trigonal ordered Ga0.5Al0.5N in P3m1 by PBE0 => calculated lowest direct bandgap 4.942 eV
trigonal Ba3MgNb2O9 in P-3m1, -3.6% [0001] uniaxial strain, lateral dimensions fixed by PBE0@PBE => calculated lowest direct bandgap 5.450 eV
monoclinic CdO6Si2Zn in Cm, +1.5% biaxial strain parallel to (010) by HSE06@PBE => calculated lowest direct bandgap 2.873 eV
orthorhombic GeO6Si2 in C222 by HSE06@PBE => calculated lowest direct bandgap 6.398 eV
monoclinic Al2N6Sc3Y in Cm by LDA => calculated lowest direct bandgap 2.534 eV
2H-CuGaO2, +0.8% biaxial strain parallel to (0001) by HSE06+D3(BJ) => calculated lowest direct bandgap 3.474 eV [experiment: unstrained CuGaO2 (Pna21): band gap 1.47 eV (powder, diffuse reflectance absorption edge)]
Li4SiGeO6 in Cm by PBE+D3(BJ) => calculated lowest direct bandgap 4.606 eV
Se6Sn2Zr, nanosheet by r2SCAN => calculated lowest direct bandgap 1.164 eV
trigonal ordered In0.5Ga0.5As in P3m1, -0.75% biaxial strain parallel to (11-20) by HSE06 => calculated lowest direct bandgap 0.442 eV [experiment: unstrained In0.5Ga0.5As (alloy, F-43m): band gap 0.75 eV]
orthorhombic AsCaIMg in Pmm2 by GW (G0W0@PBE) => calculated lowest direct bandgap 2.339 eV
hexagonal Al2GaInO6 in P-6m2 by HSE06@PBE => calculated lowest direct bandgap 3.652 eV
γ-H2Mg in Pbcn, initial structure: Pbcn by GW (G0W0@PBE) => calculated lowest direct bandgap 5.767 eV
cubic ordered Al0.25In0.75P in P-43m by HSE06@PBE => calculated lowest direct bandgap 1.987 eV [experiment: Al0.25In0.75P (alloy, P63mc): band gap 2.05 eV (nanostructure, 300 K, cathodoluminescence)]
cubic perovskite CaO3Ti by PBE0 => calculated lowest direct bandgap 4.656 eV [experiment: CaO3Ti (orthorhombic perovskite, Pnma): smallest direct gap 3.5 eV (Gamma-Gamma, approximate)]
SSeW, nanosheet, isotropic in-plane strain of +1.6% by LDA => calculated lowest direct bandgap 1.669 eV
ZrHfO4 in P-4m2, on the lattice of ZrTiO4 by GW (G0W0@LDA) => calculated lowest direct bandgap 6.304 eV
monoclinic CdMg2Se4Zn in Pm, uniaxial strain ε = -1% along [100] by revPBE => calculated lowest direct bandgap 1.670 eV
ZrSSe in P3m1, -1.2% uniaxial strain along [11-20] by HSE06 => calculated lowest direct bandgap 1.881 eV
CdI2-type Br2Mg in P-3m1, +0.5% biaxial strain parallel to (0001) by GW (G0W0@PBE) => calculated lowest direct bandgap 6.366 eV [experiment: unstrained Br2Mg (P-3m1): band gap 8.2 eV]
monoclinic O2RbSb in C2/c, constrained to the CsSbO2 lattice by HSE06@PBE => calculated lowest direct bandgap 3.296 eV
rhombohedral ordered WSe0.25S1.75 in R3m, -0.5% biaxial strain parallel to (0001) by HSE06@PBE => calculated lowest direct bandgap 2.032 eV
CuAu-ordered In0.5Ga0.5P, -1% biaxial strain parallel to (001) by HSE06@PBE => calculated lowest direct bandgap 1.533 eV [experiment: unstrained In0.5Ga0.5P (alloy, F-43m): band gap 1.9 eV (298 K, direct, random alloy (disordered Ga/In))]
triclinic Br4Cd3Cl2 in P-1, -2.4% biaxial strain parallel to (100) by r2SCAN => calculated lowest direct bandgap 3.611 eV
Te2W, nanosheet by HSEsol => calculated lowest direct bandgap 1.697 eV
tetragonal ordered Cd0.5Zn0.5Se in P-4m2 by AM05 => calculated lowest direct bandgap 0.887 eV [experiment: Cd0.5Zn0.5Se (alloy, F-43m): band gap 2.1 eV (experimental value quoted from Adachi's 2009 compilation)]
GeSi3 in P-4m2, -1.5% biaxial strain in the (100) plane by B3LYP => calculated lowest direct bandgap 1.762 eV
orthorhombic ordered Hf0.5Ti0.5S2 in Pmmn, constrained to the HfZrS4 lattice by PBE => calculated lowest direct bandgap 0.224 eV
c-Na3PS4, uniaxial strain ε = +3% along [111] by PBEsol => calculated lowest direct bandgap 2.089 eV [experiment: unstrained Na3PS4 (P-421c): band gap 4.05 eV (powder, UV-vis diffuse reflectance)]
monoclinic Pb6S3SeTe2 in C2/m, +0.5% biaxial strain parallel to (100) by LDA (remark: doubtful: the gap is so narrow that the bands may be crossed or inverted) => calculated lowest direct bandgap 0.192 eV
SiO2 in Cc, at 6 GPa by PBEsol => calculated lowest direct bandgap 5.904 eV [experiment: SiO2 (P42/mnm) at ambient pressure: optical gap 8.75 eV (single crystal, 290 K, optical absorption threshold)]
α-HGaO2 in Pnma, -0.75% uniaxial strain along [010] by HSE06@PBE => calculated lowest direct bandgap 5.401 eV [experiment: HGaO2 (Pnma): band gap 4.9 eV (nanostructure, UV-vis absorption)]
orthorhombic Be4PbSSe4 in Imm2, constrained to the CdBe4SSe4 lattice by r2SCANh => calculated lowest direct bandgap 1.949 eV